Computed values

Within HSE06, rock-salt HfN (Fm-3m) is found to have a calculated bandgap energy of 0.00 eV. Measurements on it find a band gap of 0 eV (a metal, no gap). TaGeW2Si2 (Amm2, orthorhombic) (under an applied pressure of 15 GPa) was studied in HSEsol, where its calculated bandgap energy equals 0.00 eV. Within PBE0, ordered LiIn0.5Al0.5S0.5Se1.5 (P1, triclinic) is found to have a calculated bandgap energy of 4.03 eV. Within r2SCAN, C16H24Cl4CuN2 (C2, monoclinic) is found to have a calculated bandgap energy of 1.31 eV. Measurements on C16H24Cl4CuN2 (C2) find an optical gap of 2.53 eV (ligand-to-metal charge-transfer edge). Within HSE06, Nb15Co (Cmmm, orthorhombic) is found to have a calculated bandgap energy of 0.00 eV. Within HSE06+D3(BJ), C10H4Cl4N2O2 (C2/c, monoclinic) (under an applied pressure of 1.5 GPa) is found to have a calculated bandgap energy of 3.50 eV. Within TASK, InMnGaH6 (P312, trigonal) is found to have a calculated bandgap energy of 0.00 eV. Within LDA, PNO2F6 (C2/m, monoclinic) (under an applied pressure of 2 GPa) is found to have a calculated bandgap energy of 3.51 eV. KLiMnO2 (C2/m) (spins alternating (010) planes) was studied in HISS, where its calculated bandgap energy equals 3.26 eV. Within r2SCAN, Ba2CaNbS6 (C2/m) (at 2 GPa) is found to have a calculated bandgap energy of 0.00 eV. CsCl-type CoGa ((111) plane strained biaxially by -1.5%) was studied in HSE06, where its calculated bandgap energy equals 0.00 eV. Within HSE06, NaAu3ZrTe4 (P-42m, tetragonal) is found to have a calculated bandgap energy of 1.28 eV. Ti3Co2RuSi3 (Amm2) was studied in HSE06, where its calculated bandgap energy equals 0.00 eV. Within PBEsol, ordered Rb2Te0.5S0.5Se2 (Cm, monoclinic) (+2.4% (100) biaxial strain, out-of-plane dimension fixed) is found to have a calculated bandgap energy of 0.76 eV. Within PBEsol, CaHgGa6 (P4/mmm, tetragonal) (under an applied pressure of 5 GPa) is found to have a calculated bandgap energy of 0.00 eV. Within PBEsol+SOC, CoAg6Al (P4/mmm, tetragonal) is found to have a calculated bandgap energy of 0.00 eV. Ba3Tl2O6 (I4/mmm, tetragonal) (with the lattice vectors of Ba3In2O6) was studied in TASK, where its calculated bandgap energy equals 0.00 eV. Within PBEsol, Ag2Co8Ni (C2/m, monoclinic) (with the lattice vectors of Rh2Co8Ni) is found to have a calculated bandgap energy of 0.00 eV. Hf2NbSn (Cmcm, orthorhombic) was studied in HSE06, where its calculated bandgap energy equals 0.00 eV. HfNb3Co8Cu4 (Pm-3m, cubic) (with the lattice vectors of HfNb3Co8Al4) was studied in r2SCAN, where its calculated bandgap energy equals 0.00 eV. Within PBE0-1/3, nickel(II) metaborate (C2/c, monoclinic) (parallel spins) is found to have a calculated bandgap energy of 7.38 eV. Tl2MnSiTe4 (I-42m, tetragonal) was studied in TPSSh, where its calculated bandgap energy equals 1.11 eV. Within PBEsol, HfNbMo2N4 (P-3m1, trigonal) is found to have a calculated bandgap energy of 0.00 eV. V2Pt2S6TeSe (Cm) was studied in HSEsol, where its calculated bandgap energy equals 0.00 eV.